Crystal, Space group, Method, Heat of formation [eV atom⁻¹], experimental value
Zr3PdPt2InAl2, Amm2, r²SCAN, -1.0, -
LaMgY2, P4/mmm, r²SCAN, 0.0, -
F5SrV, C2/c, r2SCAN+U, -3.7, -
Ca2Cu3Ga4In, P-4m2, r²SCAN, -0.4, -
Al4EuRhSi2, P4/mmm, r²SCAN, -0.6, -
Li2NaS4U, I-4m2, r²SCAN, -1.6, -
GaPt, P2_13, r²SCAN, -0.7, "formation enthalpy -115 kJ/mol (give or take 0.024, by direct synthesis calorimetry)"
Cl2Zr, P-1, r2SCAN+rVV10, -2.0, "Cl2Zr (phase not stated): formation enthalpy -120 kcal/mol (single crystal, 298.15 K)"
CrO9Sr3Ta2, P-3m1, r2SCAN+U, -3.2, -
BaSn3, P63/mmc, r²SCAN, -0.5, formation enthalpy -189 kJ/mol (relative to gray tin)
LaGeSb, Cmcm, r2SCAN+rVV10, -0.9, -
AuBrSe, Pnma, r2SCAN+rVV10, -0.2, -